Task: estimate the r²SCAN result for Cl6 Os1 Tl1 (space group #216).
Answer: energy of formation -0.82 eV/atom

Task: estimate the the RPA on formation and cohesion (on PBEsol's orbitals) result for PdTl (space group P63/mmc).
Answer: cohesive energy by the RPA 3.02 eV per atom and formation energy by the RPA -0.19 eV per atom

Task: estimate the r2SCAN+D4 result for dichlorine tetroxide (Cl2O4) (space group #62).
Answer: density 2.21 g/cm³ and energy above competing phases 247 meV/atom

Q: What does r2SCAN+rVV10 give for Y2BrCl2 (space group C2/m)?
A: The volume is 26.5 Å³/atom.

Task: estimate the r²SCAN result for Li3NiO3 (space group P42/mnm) (remark: the magnetic order is undecided).
Answer: largest atomic moment 0.76 μB, magnetisation 0.00 T and lead of parallel spins over the best other order 0.0 meV per magnetic atom

Q: What does GGA-PBE give for layered LiCoO2 (space group R-3m)?
A: The energy of formation is -1.48 eV/atom.
Experimentally, it has a formation enthalpy of -678.1 kJ/mol (powder, 298 K, high-temperature oxide melt drop solution calorimetry).

Q: What does r2SCAN+rVV10 give for Br6 Se8 Tl2 Zr5 (space group #147)?
A: The density is 5.44 g/cm³, the energy above competing phases is 14 meV/atom and the cohesive energy is 4.57 eV/atom.

Q: What does GGA-PBE give for Ho1 Na5 Te4 (space group #141)?
A: The energy of formation is -0.94 eV/atom.

Q: What does r²SCAN give for LaEuHf2N4 (space group R-3m)?
A: The bulk modulus is 187 GPa.

Task: estimate the r²SCAN result for potassium hexafluoronickelate(IV) (K2NiF6) (space group #225).
Answer: energy of formation -2.50 eV/atom
Measurements on K2NiF6 (Fm-3m) find a formation enthalpy of -1963 kJ/mol (at 298 K, by solution calorimetry).

Task: estimate the GW (G₀W₀@r2SCAN) result for BaMgF4 (space group Cmc21).
Answer: theoretical band gap 11.59 eV
Experimentally, it has an optical gap of 9.5 eV (absorption onset from transmission and excitation spectra).

Task: estimate the G0W0 with the Bethe-Salpeter equation (from r2SCAN) result for Ba1 O9 Si3 Ti1 (space group #188).
Answer: theoretical optical gap by G0W0 and the Bethe-Salpeter equation 4.51 eV, energy of the lowest direct exciton by G0W0 and the Bethe-Salpeter equation 4.54 eV and theoretical binding energy of the exciton that the optical gap counts 1.65 eV

Task: estimate the r²SCAN result for Er1 Rh1 Zn1 (space group #62).
Answer: energy of formation -0.80 eV/atom

Task: estimate the r2SCAN+U result for Cs3NiO2(CO3) (space group P-1).
Answer: energy of formation -1.64 eV/atom

Task: estimate the r²SCAN result for Co1 Ga5 Y1 (space group #123).
Answer: bulk modulus 96 GPa

Q: What does a learned potential, which relaxed it where DFT didn't give for Na2Pb2Fe5O11 (space group Pm)?
A: The volume, as a learned potential alone relaxes it is 13.35 Å³ per atom, the formation energy, as a learned potential alone relaxes it is -1.459 eV per atom and the energy above rivals, as a learned potential alone relaxes it is 181 meV per atom.